DFT results

Ti4Co7Ge3Si3 (R3m, rhombohedral), (0001) in-plane biaxial strain of -2%; LDA (remark: doubtful: the average over energy may be far from the value at the Fermi level itself, and can even change the other way); density of states within about 0.4 eV of the Fermi level 0.729 states/eV per atom
Fe13Co3 (P4/mmm, tetragonal), (001) in-plane biaxial strain of +1.5%; PBE; density of states within about 0.4 eV of the Fermi level 0.659 states/eV per atom; spin polarisation near the Fermi level -9.67 %; largest spin moment on one atom 2.632 μB; energy relative to the unstrained cell 3.635 meV/atom; mean in-plane stress, positive in tension 3.653 GPa
HfTiO2 (P321, trigonal); PBEsol; density of states within about 0.4 eV of the Fermi level 0.143 states/eV per atom
Ga3V3N8 (P-6), +1% biaxial strain in the (0001) plane; PBEsol (remark: doubtful); density of states within about 0.4 eV of the Fermi level 0.150 states/eV per atom
HfZrTiN3 (P3m1, trigonal); PBEsol; density of states within about 0.4 eV of the Fermi level 0.336 states/eV per atom
Ir3Ge7 (Im-3m, cubic), -0.5% [001] uniaxial strain; PBEsol; density of states within about 0.4 eV of the Fermi level 0.197 states/eV per atom; energy relative to the unstrained cell 0.349 meV/atom; uniaxial stress, positive in tension -1.231 GPa
Ti2VSnSe8 (P-3m1, trigonal), -3.6% biaxial (0001) strain at constant perpendicular cell length; PBE; density of states within about 0.4 eV of the Fermi level 0.402 states/eV per atom; spin polarisation near the Fermi level 23.69 %; largest spin moment on one atom 1.409 μB
Hf6CN5 (P-3m1, trigonal), +1% [1-100] uniaxial strain; PBEsol; density of states within about 0.4 eV of the Fermi level 0.271 states/eV per atom; energy relative to the unstrained cell 1.323 meV/atom; uniaxial stress, positive in tension 3.847 GPa
As2AlB3N6 (P3m1, trigonal), at 8 GPa; r²SCAN+D3(BJ); density of states within about 0.4 eV of the Fermi level 0.170 states/eV per atom
WIr3O8 (R-3, rhombohedral), +2.4% biaxial (0001) strain at constant perpendicular cell length; PBE; density of states within about 0.4 eV of the Fermi level 0.319 states/eV per atom
Mn3SnC (R-3m, rhombohedral); PBE; density of states within about 0.4 eV of the Fermi level 0.795 states/eV per atom; largest spin moment on one atom 1.534 μB; vs experiment: Mn3SnC (cubic antiperovskite, Pm-3m): ordered moment 2.3 μB (for Mn, 6 K, neutron powder diffraction)
CdCoO2 (P-4m2, tetragonal), -0.5% [110] uniaxial strain; PBEsol (remark: doubtful); density of states within about 0.4 eV of the Fermi level 0.499 states/eV per atom
MnFePtNi (Pmmm, orthorhombic), sheared by +6.75% between the [100] and [010] axes; SCAN; density of states within about 0.4 eV of the Fermi level 0.623 states/eV per atom; largest spin moment on one atom 3.646 μB
Ti5S8 (C2/m, monoclinic), (001) in-plane biaxial strain of +2.4%; r²SCAN; density of states within about 0.4 eV of the Fermi level 0.577 states/eV per atom; energy relative to the unstrained cell 9.177 meV/atom; mean in-plane stress, positive in tension 3.486 GPa
Mn5Si3-type Ta5Si3; PBEsol; density of states within about 0.4 eV of the Fermi level 0.632 states/eV per atom
ScMnCo (Amm2, orthorhombic), (100) in-plane biaxial strain of +1%; r²SCAN+rVV10; density of states within about 0.4 eV of the Fermi level 0.806 states/eV per atom; spin polarisation near the Fermi level -19.94 %; largest spin moment on one atom 2.986 μB
Nb4S5Se3 (P3m1, trigonal), (0001) in-plane biaxial strain of +3%; rev-vdW-DF2 (remark: doubtful); density of states within about 0.4 eV of the Fermi level 0.722 states/eV per atom
TaMo3S5Te3 (Pm, monoclinic), -3.6% biaxial (001) strain at constant perpendicular cell length; PBE+D3(BJ); density of states within about 0.4 eV of the Fermi level 0.278 states/eV per atom; energy relative to the unstrained cell 38.90 meV/atom; mean in-plane stress, positive in tension -9.318 GPa
Co6HfZr2Si6 (C2/m, monoclinic), +0.75% [100] uniaxial strain; LDA; density of states within about 0.4 eV of the Fermi level 0.553 states/eV per atom; energy relative to the unstrained cell 0.632 meV/atom; uniaxial stress, positive in tension 2.209 GPa
HfVO4 (Pmc21, orthorhombic); PBE; density of states within about 0.4 eV of the Fermi level 0.219 states/eV per atom; spin polarisation near the Fermi level 73.89 %; largest spin moment on one atom 0.718 μB
Ti4Nb4Si5Ge3 (Pm, monoclinic), +1.5% [100] uniaxial strain; revTPSS; density of states within about 0.4 eV of the Fermi level 0.537 states/eV per atom
Sn4Ge9C3 (P3m1, trigonal); r²SCAN; density of states within about 0.4 eV of the Fermi level 0.124 states/eV per atom
Mg2HgIn2Pb (Pm); PBEsol; density of states within about 0.4 eV of the Fermi level 0.408 states/eV per atom
CrNbS2O10 (P4), +3% uniaxial strain along [100], other dimensions held; PBEsol (remark: doubtful); density of states within about 0.4 eV of the Fermi level 0.268 states/eV per atom; spin polarisation near the Fermi level 50.46 %
WMoN2 (Pnnm, orthorhombic); r²SCAN (remark: doubtful: the cells may differ in a second way, such as a distortion that only some of them made, so their differences needn't come from the stated change); density of states within about 0.4 eV of the Fermi level 0.437 states/eV per atom; energy relative to the Cm order 24.06 meV/atom
Zr3TiN4 (I4/mmm, tetragonal); WC; density of states within about 0.4 eV of the Fermi level 0.397 states/eV per atom
NiCo2Se4 (Fd-3m), -1% biaxial strain in the (001) plane; PBEsol; density of states within about 0.4 eV of the Fermi level 0.489 states/eV per atom; energy relative to the unstrained cell 2.095 meV/atom; mean in-plane stress, positive in tension -2.075 GPa
Nb5Ga13 (Cmmm, orthorhombic), -1% [001] uniaxial strain; PBE; density of states within about 0.4 eV of the Fermi level 0.277 states/eV per atom; energy relative to the unstrained cell 0.796 meV/atom; uniaxial stress, positive in tension -1.514 GPa
Al8NAs4Sb3 (P3m1, trigonal), at 1.5 GPa; PBEsol; density of states within about 0.4 eV of the Fermi level 0.088 states/eV per atom
FeNbAs2Cl2 (P-6m2, hexagonal), ferromagnetic (0001) planes stacked antiferromagnetically; r²SCAN; density of states within about 0.4 eV of the Fermi level 0.514 states/eV per atom; largest spin moment on one atom 2.202 μB
Ag6TeSe5 (P3m1), +1.5% uniaxial strain along [0001], other dimensions held; LDA; density of states within about 0.4 eV of the Fermi level 0.339 states/eV per atom
RuCoNi2Si8 (P4mm, tetragonal), +1% biaxial (001) strain at constant perpendicular cell length; PBE; density of states within about 0.4 eV of the Fermi level 0.308 states/eV per atom; energy relative to the unstrained cell 2.736 meV/atom; mean in-plane stress, positive in tension 3.070 GPa